Calculated properties

| Compound | Symmetry | Case | Functional | Volume [Å³ per atom] | experiment |
|---|---|---|---|---|---|
| Se1 Te2 Ti3 | R32 | - | PET-OMat-S (machine-learned potential) | 20.1 | - |
| SnGeO4 | I-4m2 | -1.6% biaxial strain in the (001) plane | r2SCAN | 11.9 | - |
| rhombohedral WS2 | - | uniaxially strained by -0.8% along [1-100] | optB88-vdW | 18.2 | unstrained WS2 (R3m): volume = 17.74 Å³/atom (diffraction) |
| Cu2 La1 Ni3 | P6/mmm | - | optB88-vdW | 15.1 | - |
| TiTaHfRu3 | P3m1 | - | PBEsol | 15.4 | - |
| Ca1 Sc2 Se4 | I422 | - | r2SCAN | 27.6 | - |
| Cu2 Ga3 Sr1 | P6/mmm | - | LDA | 16.6 | - |
| Bi1 S1 Sb1 Te2 | C2/m | - | BEEF-vdW | 33.7 | - |
| Pt2 S1 Se5 Zr1 | P3m1 | uniaxially strained by +2.25% along [0001] | r2SCAN+D3(BJ) | 22.3 | - |
| Sb1 Sn1 Zn4 | P4/mmm | - | HISS+SOC | 21.8 | - |
| Ag5 As1 Y1 | P4/mmm | - | MACE-MPA-0 (machine-learned potential) | 20.9 | - |
| Nb4 Zr1 | C2/m | - | PET-OMat-S (machine-learned potential) | 19.1 | - |